[DFT-PBEsol] YWN3 in Pm, monoclinic, +2.4% equibiaxial strain in (001): volume = 15 Å³ per atom
[DFT-r2SCAN] Rb2TeS2 in Cmc21, orthorhombic, +3% equibiaxial strain in (001): volume = 34 Å³ per atom
[DFT-PBEsol] Ti3Si5C8 in P3m1, trigonal: volume = 11 Å³ per atom
[PET-OMAD-S (machine-learned potential)] HfSn3S8 in P2, monoclinic: volume = 22 Å³ per atom
[DFT-r2SCAN] PbCd3Se2S2 in C2, monoclinic: volume = 29 Å³ per atom
[HSE06+D3] As2SeSBr2 in Pm, monoclinic: volume = 27 Å³ per atom
[PBEsol+D3(BJ)] AuMg3Zn2 in Amm2: volume = 16 Å³ per atom
[PET-OMAD-S (machine-learned potential)] Cd2HgS2Te in P3m1, trigonal: volume = 28 Å³ per atom
[DFT-PBEsol] Hf3NbCN3 in I4mm, tetragonal: volume = 11 Å³ per atom
[DFT-r2SCAN] CuBOSe in Cc, at 3 GPa: volume = 13 Å³ per atom
[DFT-r2SCAN] ScIn2AlN4 in Amm2, orthorhombic, 15 GPa: volume = 13 Å³ per atom
[DFT-HSE06] CoPtGe2Si2 in R-3m, rhombohedral: volume = 15 Å³ per atom
[vdW-DF2] MoMn2Al in Fm-3m, cubic: volume = 13 Å³ per atom
[SOGGA] BAl3P3Sb in Amm2, orthorhombic: volume = 20 Å³ per atom
[vdW-DF] Ag3VTe4 in P-43m: volume = 35 Å³ per atom
[DFT-PBEsol] Be2Zn2TeSe3 in Pm, monoclinic, +2% equibiaxial strain in (100): volume = 21 Å³ per atom
[r2SCAN-L] ScInSe2 in P63/mmc, +2% biaxial strain in the (0001) plane: volume = 26 Å³ per atom
[DFT-r2SCAN] Ta3Ag in Pm-3n, cubic: volume = 18 Å³ per atom
[PET-OMat-S (machine-learned potential)] B2PSb in R3m, rhombohedral, +1.5% equibiaxial strain in (0001): volume = 15 Å³ per atom
[rVV10] SnPt2S2Te2Se2 in Cm: volume = 24 Å³ per atom
[SCAN+rVV10] SnTe in Cmcm, orthorhombic: volume = 37 Å³ per atom [observed: SnTe (Fm-3m): volume = 31.45 Å³/atom (diffraction)]
[PET-OMAD-S+D3(BJ) (machine-learned potential)] KLaIn2I6 in R3, rhombohedral (remark: doubtful: it relaxed to a cell whose proportions differ from the given one's by over 8%): volume = 42 Å³ per atom
[DFT-r2SCAN] HfZrIn in P63/mmc, hexagonal: volume = 22 Å³ per atom
[DFT-PBEsol] CaZn2P2 in P-3m1: volume = 18 Å³ per atom [observed: volume = 19.31 Å³/atom (diffraction)]
[WC] GaSH in P-6m2, hexagonal: volume = 12 Å³ per atom
[DFT-r2SCAN] CaNiGa6 in P4/mmm, tetragonal: volume = 18 Å³ per atom
[DFT-r2SCAN] LaScIn4 in P6/mmm, hexagonal: volume = 26 Å³ per atom
[r2SCAN-L] K2NaBi in P63/mmc, hexagonal, -2% equibiaxial strain in (0001): volume = 38 Å³ per atom
[PET-MAD-S 1.6 (machine-learned potential)] Pt3Ag2Cu in P-3m1, trigonal, -2% uniaxial strain parallel to [11-20]: volume = 15 Å³ per atom
[PET-MAD-S 1.6 (machine-learned potential)] Mg3SSe2 in Immm, orthorhombic, 2.5 GPa: volume = 19 Å³ per atom
[vdW-DF-C09] Al4La in I4/mmm, tetragonal: volume = 21 Å³ per atom
[LAK] Rb2PoI6 in I4/m, tetragonal: volume = 46 Å³ per atom